DFT results

With DFT-LDA, we obtain for Cd4HgSTe4 (space group R3m) a mean atomic volume of 31.7 Å^3/atom.
Calculations on MnSnCl6 (space group P312) with r2SCAN meta-GGA (remark: not the ground state) yield a mean atomic volume of 23.5 Å^3/atom.
Calculations on Rh4NiPtAl6 (space group P4/mmm) with r2SCAN meta-GGA yield an average DOS within approximately ±0.4 eV of the Fermi level of 0.342 states/eV per atom.
Calculations on CoPt3 (space group P4/mmm) with DFT (PBEsol) yield an isotropic Poisson ratio (VRH) of 0.331, a polycrystalline P-wave velocity of 4.611 km/s, a polycrystalline transverse sound velocity of 2.317 km/s and an elastic Debye temperature θD of 321.1 K.
Calculations on La2CuN3 (space group Immm) (+2.4% biaxial strain in the (100) plane, other dimensions held) with r2SCAN meta-GGA (remark: doubtful) yield a total magnetic moment per atom of 0.06 μ_B/atom.
With PET-OMAD-S (machine-learned potential), we obtain for Mg3Pb3Cu4In4 (space group C2/m) (C2/m order with 100% unlike pairs) an E_form of 0.05 eV/atom.
Calculations on Zr7AlN2 (space group Fm-3m) with PET-MAD-S 1.6 (machine-learned potential) yield a polycrystalline P-wave velocity of 5.856 km/s, a polycrystalline transverse sound velocity of 3.226 km/s and an elastic Debye temperature θD of 406.1 K.
With DFT-LDA, we obtain for PtGa (space group Pm-3m) an average DOS within approximately ±0.2 eV of the Fermi level of 0.434 states/eV per atom and a ⟨vF⟩ of 7.664 10⁵ m/s.
With PBEsol+DMFT, we obtain for RhPt6Ag3 (space group P3m1) a maximum PM-phase persistent d-shell moment of 0.374 Bohr magnetons, a max. d-shell μ_inst of 1.377 Bohr magnetons and a quasiparticle mass enhancement of 1.108.
With r2SCAN meta-GGA, we obtain for Pb7Se3Te4 (space group R-3m) (remark: doubtful) a conduction-band effective mass of 0.15 m0.
Calculations on Ti3Se4 (space group C2/m) (at 6 GPa) with r2SCAN meta-GGA yield a total magnetic moment per atom of 0.05 μ_B/atom.
With r2SCAN meta-GGA, we obtain for NiCr2SnO6 (space group R3) (-1.5% biaxial strain in the (11-20) plane) a calculated band gap Eg of 2.21 eV.
With DFT-LDA, we obtain for GaAs3Sb4Se4Te8 (space group Pm) a calculated band gap Eg of 0.00 eV.
In the lab, unstrained Cr2B3 (Cmcm) shows a volume of 8.10 Å³/atom (diffraction). With DFT (PBEsol), we obtain for Cr2B3 (space group Cmcm) (-0.5% uniaxial strain along [010]) a mean atomic volume of 7.6 Å^3/atom.
Calculations on Ni5Co2Pt4 (space group Cm) with HSE06 hybrid DFT yield a calculated band gap Eg of 0.00 eV.
Calculations on InAlPAs (space group P3m1) (+1.5% uniaxial strain along [1-100]) with DFT (PBEsol) yield a conduction-band effective mass of 0.10 m0.
Calculations on Au5Zn3 (space group P4/mmm) (+0.5% biaxial strain in the (001) plane) with DFT-LDA yield an average DOS within approximately ±0.2 eV of the Fermi level of 0.231 states/eV per atom.
Measurements on NiSe2 (pyrite, Pa-3) find a density of 6.72 g/cm³ (powder, 298 K, pycnometry). Calculations on nickel diselenide (NiSe2) (space group C2/m) with r2SCAN meta-GGA yield a density of 6.694 g/cc, an average nearest-neighbour interatomic distance of 2.401 Å, a cell length a of 18.30 Å, a length of lattice vector b of 3.581 Å, a unit-cell parameter c of 4.922 Å and a β angle of the conventional unit cell of 90.04 deg.
Calculations on V2PdNi3 (space group P4/mmm) with PET-OMat-S (machine-learned potential) yield a mean atomic volume of 12.3 Å^3/atom.
With SCAN+rVV10, we obtain for tantalum disulfide (TaS2) (space group R-3m) (+3.6% uniaxial strain along [11-20]) an average DOS within approximately ±0.2 eV of the Fermi level of 0.531 states/eV per atom.
With r2SCAN+D4, we obtain for MgHg2S3 (space group Cc) a mean atomic volume of 24.6 Å^3/atom.
With HSE06 hybrid DFT, we obtain for Ta3Al (space group P4/mmm) (on the lattice of V3Al) an average DOS within approximately ±0.2 eV of the Fermi level of 0.352 states/eV per atom and a ⟨vF⟩ of 7.083 10⁵ m/s.
With HSEsol, we obtain for LuVPO (space group Pmma) (+2% biaxial strain in the (100) plane) a mean atomic volume of 17.2 Å^3/atom.
Calculations on zinc aluminum telluride (ZnAl2Te4) (space group P-42m) with DFT (PBEsol) yield an E_form of -0.40 eV/atom.
With DFT (PBEsol), we obtain for ZrPdNi2Si4 (space group Pm) a density of 6.455 g/cc, an average nearest-neighbour interatomic distance of 2.356 Å, a cell length a of 5.147 Å, a length of lattice vector b of 3.644 Å, a unit-cell parameter c of 6.024 Å and a β angle of the conventional unit cell of 103.3 deg.
With rVV10, we obtain for TaPtS4 (space group P2/m) (at 0.5 GPa) an average DOS within approximately ±0.2 eV of the Fermi level of 0.576 states/eV per atom.
Calculations on Ge2BiSbSe6 (space group Cm) with mBEEF (remark: doubtful: it includes the strain energy of another functional's geometry) yield an E_form of -0.07 eV/atom.
Experiment gives Ti3O (P-31c) at ambient pressure a volume of 13.72 Å³/atom (diffraction). With DFT (PBEsol), we obtain for Ti3O (space group R32) (at 4 GPa) a mean atomic volume of 12.9 Å^3/atom.
When ZrCo2 (Fd-3m) is measured, a = 6.953 Å (C15) and the density is 8.46 g/cm³. Calculations on C15 ZrCo2 (space group Fd-3m) with r2SCAN meta-GGA yield a cell length a of 6.838 Å, a density of 8.686 g/cc and an average nearest-neighbour interatomic distance of 2.557 Å.
Calculations on NiAgPd2Au2 (space group P3m1) (on the lattice of NiAgPd2In2) with PBEsol+SOC yield a total magnetic moment per atom of 0.07 μ_B/atom.
With r2SCAN meta-GGA, we obtain for TiCo6Si5 (space group Cmmm) a density of 6.876 g/cc, an average nearest-neighbour interatomic distance of 2.379 Å, a cell length a of 3.934 Å, a length of lattice vector b of 11.89 Å, a unit-cell parameter c of 5.594 Å and a mean bond length between the Si site and its 8 nearest neighbours of 2.410 Å.
Calculations on Ru2PtGa3 (space group P4/mmm) with HSE06 hybrid DFT yield a calculated band gap Eg of 0.00 eV.